Simulation summary

| Formula | Symmetry | System | Functional | Remark | Result | expt. |
|---|---|---|---|---|---|---|
| trigonal Ge2InGaTe5 | P3m1 | - | rev-vdW-DF2 | - | electronic DOS in a window of about ±0.2 eV centered on the Fermi energy 0.337 states/eV per atom | - |
| BaPbO3 | Imma | +1% uniaxial strain along [100] | PET-OMAD-S (machine-learned potential) | without LO-TO splitting | top zone-centre optical mode 571 cm⁻¹ | - |
| hexagonal MnFeGa | P63/mmc | - | DFT (PBE) | doubtful: it includes the strain energy of another functional's geometry | ΔHf 0.01 eV atom⁻¹ | - |
| monoclinic MnFeGe2 | P21 | uniaxial [100] strain of +1.6% | DFT-LDA | - | electronic DOS in a window of about ±0.2 eV centered on the Fermi energy 0.862 states/eV per atom; electron spin polarization in an energy window around EF -49.98 %; highest spin moment of any atom 1.871 Bohr magnetons | - |
| tetragonal MnPt6Ni5 | P4/mmm | (001) in-plane biaxial strain of +2%, no out-of-plane cell relaxation | DFT (PBE) | - | average nearest-neighbor distance 2.677 Å; minimum first-shell coordination distance d_min of Mn 2.747 Å; largest Mn–ligand distance in the first coordination shell 2.793 Å | - |
| trigonal CdAl2CSi | P3m1 | 3 GPa | DFT (PBE) | - | atomic volume 17.0 Å3/atom | - |
| trigonal Sc2Ge2O5 | P-3m1 | - | rVV10 | - | ΔHf -2.34 eV atom⁻¹ | - |
| monoclinic InGaAlP3 | Cm | - | DFT (PBE) | - | ΔHf -0.42 eV atom⁻¹ | - |
| MnPdGe | P-62m | no spin | DFT (PBE) | - | lattice constant a 6.345 Å; c-axis lattice parameter 3.695 Å; ρ 9.048 g/cm3; average nearest-neighbor distance 2.473 Å | MnPdGe (P-62m): a = 6.639, c = 3.577 Å (diffraction) |
| rhombohedral GeSiPAs | R3m | - | rev-vdW-DF2 | - | ΔHf 0.20 eV atom⁻¹ | - |
| Bi2Se2Te | - | 2D form, under an in-plane biaxial strain of -1% | DFT (PBE) | - | frequency of the lowest Γ-point optical mode (negative values denote imaginary frequencies) 38.93 cm⁻¹ | - |
| rhombohedral IrNiSi4 | R-3m | - | MACE-MPA-0 (machine-learned potential) | - | incompressibility 169 GPa | - |
| monoclinic MgZn3O4 | Cm | - | r2SCAN meta-GGA | - | atomic volume 11.9 Å3/atom | - |
| monoclinic Mo4SeTe7 | Pm | -0.8% (001) biaxial strain | HSE06@PBE | - | calculated lowest direct band-gap energy E_dir 1.242 eV | - |
| orthorhombic KLaZr2O6 | Pmma | (001) in-plane biaxial strain of +1.5%, no out-of-plane cell relaxation | DFT (PBE) | - | E(ε) − E(0) 6.086 meV per atom; mean in-plane normal stress in the tension-positive convention 4.785 GPa | - |
| tetragonal ScNbO4 | P-4m2 | 2 GPa | AM05 | - | calculated lowest direct band-gap energy E_dir 2.123 eV | ScNbO4 (monoclinic wolframite-type, P2/c) at ambient pressure: band gap 4.8 eV (powder, UV-vis diffuse reflectance) |